DFT-HSE06 gives rhombohedral Mn$_{3}$NiAc$_{4}$O$_{12}$ in R$\bar{3}$ a cell volume per atom of 12.3 Å3/atom.
r2SCAN+U gives triclinic TiBeNaCl$_{7}$ in P$\bar{1}$ (no spin) a cell volume per atom of 29.2 Å3/atom.
r2SCAN+U gives monoclinic V$_{2}$B$_{2}$O$_{5}$ in P2$_{1}$ a cell volume per atom of 10.1 Å3/atom.
DFT-r2SCAN gives CsReON2 in Pbcm a cell volume per atom of 20.9 Å3/atom.
DFT-r2SCAN gives Cs2Te in Fm-3m a cell volume per atom of 60.0 Å3/atom.
DFT-r2SCAN predicts that Np3Ir2Ga9 in Immm has a cell volume per atom of 18.1 Å3/atom.
HSE06+D3 predicts that orthorhombic CONBr in Cmc2$_{1}$ has a cell volume per atom of 19.3 Å3/atom.
DFT-r2SCAN gives SiO2 in I4/mmm a cell volume per atom of 21.4 Å3/atom. In the lab, SiO2 (P3221) shows a volume of 12.56 Å³/atom (diffraction).